compound, space group, case, method, remark, result, observed
ordered Ga0.8Al0.2N, No. 119, -, HSEsol, -, calculated lowest direct band-gap energy E_dir 3.131 eV, "Ga0.8Al0.2N (alloy, wurtzite, P63mc): band gap 3.88 eV (film, 295 K, optical transmission)"
In2AlN2As, No. 44, -, SCAN, doubtful: it includes the strain energy of another functional's geometry, formation energy -0.38 eV/atom, -
Ga5AlP3As3, No. 6, "+3.6% (010) biaxial strain, out-of-plane dimension fixed", PBE, -, average nearest-neighbour interatomic distance 2.466 Å; minimum first-shell coordination distance d_min of As 2.503 Å; maximum first-shell bond length around arsenic 2.569 Å, -
AuIn2, R3m, +0.75% uniaxial strain along [0001], PBE, -, density of states within about 0.2 eV of the Fermi energy 0.440 states/eV per atom; Fermi-surface average of vF 10.56 10⁵ m/s; strain energy Es 0.181 meV atom⁻¹; longitudinal stress in uniaxial tension (+) or compression (−) 0.187 GPa, -
kyanite (Al2SiO5), -, "under uniaxial strain of +3% in the [001] direction, other dimensions fixed", SevenNet-0+D3(BJ) (machine-learned potential), -, strain energy Es 8.059 meV atom⁻¹; longitudinal stress in uniaxial tension (+) or compression (−) 9.105 GPa, -
ordered Si0.25Ge0.75C, No. 215, uniaxial [001] strain of +2%, PBEsol, -, total (electronic + ionic) dielectric constant 11.0, -
GaAl2B2As5, Imm2, -3% uniaxial strain along [100], PBEsol, without LO-TO splitting, highest Γ-point phonon frequency 618 cm⁻¹, -
GeHf2O6, No. 21, -, HSE06@PBE, -, calculated bandgap energy 6.01 eV, -
ScTaO4, Cmc21, -, PBE, -, calculated lowest direct band-gap energy E_dir 3.486 eV, -
B2 ScAg, -, -, PET-OMat-S (machine-learned potential), -, bulk modulus B 77 GPa, -
CdSeMoO6, -, "sheet, -3% biaxial strain in its plane", WC, -, ionization energy 8.31 eV, -
Ga2AlN3, No. 156, "P3m1-ordered, unlike-pair fraction 17%", WC, doubtful: it includes the strain energy of another functional's geometry, total energy with respect to the P3m1 configuration with 33% unlike-atom pairs -0.312 meV atom⁻¹, -
InGaAl4As6, C222, +2.4% biaxial strain in the (001) plane, LDA, -, calculated lowest direct band-gap energy E_dir 0.763 eV, -
Mo2S3Se, P21/m, +1.2% biaxial strain in the (001) plane, PET-OMat-S+D3(BJ) (machine-learned potential), -, strain energy Es 3.861 meV atom⁻¹; half-trace of the in-plane stress tensor (compression negative) 2.812 GPa, -
ScGa2AlN4, No. 8, -, PBE, -, average distance from the Sc site to its 4 nearest neighbors 2.064 Å, -
InAl2AsP2, No. 8, -, PET-MAD-S 1.6 (machine-learned potential), -, mean atomic volume 22.9 Å³ per atom, -